DFT results

When the (100) surface plane of AlIn₂N₃ [Cmc2₁, orthorhombic] (15.3 Å thick film) is calculated with PW91, the CBM depth below vacuum is 4.15 eV.
When the (0001) surface plane of trigonal Te (9.9 Å thick film) is calculated with PBE (remark: doubtful), the shortest interatomic distance is 2.754 angstrom.
When alpha′-CoFe is calculated with LDA (remark: doubtful: it includes the strain energy of another functional's geometry), the enthalpy of formation is 0.01 eV/atom.
When substitutional Y on the Mg site (Y_Mg) in Ga₂MgP₂ [P6₃/mmc, hexagonal] (25% Y-doped) is calculated with rSCAN, the DOS within ~0.4 eV of EF is 0.135 states/eV per atom.
When substitutional Mn on the Ti site (Mn_Ti) (site 2 of 3) in Al₈WTi₃ [Amm2, orthorhombic] (1-in-9 replacement) is calculated with PBE, the DOS within ~0.4 eV of EF is 0.529 states/eV per atom, the spin polarization near the Fermi level is 2.07 %, the total magnetic moment per cell is 2.982 μ_B and the maximum local spin moment is 2.701 μ_B.
We ran EAM (force field) on Co4AgPd3 [R-3m] and found that its elastic stiffness coefficient c44 is 53.98 GPa, its Γ-point frequency of the computational cell's topmost phonon branch is 263.8 cm-1, its enthalpy of mixing ΔH_mix from the R3̄m end members CoAg and CoPd is 16.46 meV atom⁻¹, its Poisson's ratio (Voigt–Reuss–Hill average) is 0.354, its vL (polycrystal) is 5.109 km/s and its vt (polycrystal) is 2.429 km/s.
As measured, In2S3 (R-3c) has a = 6.561, c = 17.57 Å (diffraction). As measured, In2S3 (β, I41/amd) has a density of 4.61 g/cm³. We ran PBE on In2S3 [R-3c] and found that its a-axis lattice constant is 6.652 angstrom, its c-axis length is 17.85 angstrom, its mass density is 4.746 g/cm^3, its ⟨dNN⟩ is 2.588 angstrom and its shortest interatomic distance is 2.588 angstrom.
When the (100) surface of AuCu2Sn [Ama2] (6.7 Å film) is calculated with PBE, the ⟨dNN⟩ is 2.668 angstrom, the slab thickness d between the centres of the outermost atoms is 5.021 angstrom and the shortest interatomic distance is 2.561 angstrom.
When Sc3In2AlN6 [P2/m] is calculated with r2SCAN, the cell volume per atom is 11.4 A^3/atom.
We ran MACE-MPA-0 (machine-learned potential) on a neutral vacant S site (Va_S) in galena (PbS) [Fm3̄m, cubic] (32-atom simulation cell, Pb-rich chemical potentials) and found that its ΔEf is 1.00 eV.
We ran PET-OMat-S (machine-learned potential) on neutral La on the Ga site (La_Ga) (next to 6 La and 3 Mg) in GaLaMg [P31m, trigonal] (27-atom supercell, elemental reference states) and found that its ΔEf is 2.68 eV.
We ran PBEsol on neutral S on the Se site (S_Se) in Pb₄SSeTe₂ [Pmm2, orthorhombic] (32-atom supercell, elemental reference states) and found that its ΔEf is 0.03 eV.
When a nanosheet of tetradymite-type Sb₂SeTe₂ (1-layer) is calculated with HSE03, the CBM depth below vacuum is 4.18 eV.
When CoNiGeSi [Pmm2] is calculated with PET-OMat-S (machine-learned potential) (remark: doubtful: it relaxed to a cell whose proportions differ from the given one's by over 8%), the incompressibility is 165 GPa.
When a neutral O interstitial (Oᵢ) in ZnMgSiO₄ [Imma, orthorhombic] (28-atom supercell, elemental reference states) is calculated with optB88-vdW (remark: doubtful: it includes the strain energy of another functional's geometry), the ΔEf is 1.29 eV.
We ran GLLB-SC on a nanosheet of SnGeS₂ [Pmc2₁, orthorhombic] (1-layer) and found that its theoretical bandgap is 2.71 eV.
We ran PBE on the (11-20) surface of RuIr [R-3m] (9.5 Å film) and found that its surface energy is 2.93 J m⁻².
We ran r2SCAN+D3(BJ) on Hf substituting for Bi in demicheleite-(Br) (BiSBr) [Pnma] (1 in 8) and found that its substitution energy is -1.84 eV.
We ran PBE on the (110) surface plane of Cr₂MoNbN₂ [P4mm, tetragonal] (4.2 Å thick film) (remark: doubtful) and found that its ⟨dNN⟩ is 2.029 angstrom, its slab thickness d between the centres of the outermost atoms is 2.380 angstrom and its shortest interatomic distance is 1.969 angstrom.
When ZrHfSiGeO₈ [I4̄m2, tetragonal] is calculated with HSE06 (remark: doubtful: it includes the strain energy of another functional's geometry), the enthalpy of mixing ΔH_mix from the I4̄m2 end members HfZrSi₂O₈ and HfZrGe₂O₈ is 6.003 meV atom⁻¹.
When SnCu₄Mg [F4̄3m, cubic] is calculated with PBEsol, the DOS within ~0.4 eV of EF is 0.193 states/eV per atom.
When the (100) surface of Sr2TiNbO6 [I4/m] (8.5 Å film) is calculated with PBE, the ⟨dNN⟩ is 2.051 angstrom, the slab thickness d between the centres of the outermost atoms is 7.694 angstrom and the shortest interatomic distance is 1.788 angstrom.
We ran PBE on the (0001) surface plane of β-Si₃N₄ [P6₃/m, hexagonal] (4.4 Å thick film) and found that its ionization potential is 5.84 eV.
When a neutral vacant Ti site (Va_Ti) (site 2 of 2) in Ti₂MnCdO₆ [Pc, monoclinic] (periodic cell with 40 atoms) is calculated with PBEsol (remark: not the ground state), the mean outward relaxation of the nearest neighbours around the defect is 0.221 angstrom and the maximum change in position of a host atom is 0.644 angstrom.